Formula  Symmetry  Functional  Result  experimental value
NaSc(SeO3)2  Pnma  SCAN  volume 14.2 Å³ per atom  volume = 14.24 Å³/atom (298 K, diffraction)
CsCl-type CoTi  -  r2SCAN+rVV10  lattice constant a 2.979 Å  a = 2.992 Å (X-ray diffraction)
F₅Nb  No. 12  revPBE+D3  formation energy -2.95 eV per atom  formation enthalpy = -1814 kJ/mol (MoF5 type)
EuGe₃Ir  No. 107  DFT (LDA)  lattice constant a 4.347 Å; lattice constant c 9.924 Å  a = 4.43, c = 10.041 Å (tetragonal BaNiSn3-type, powder XRD)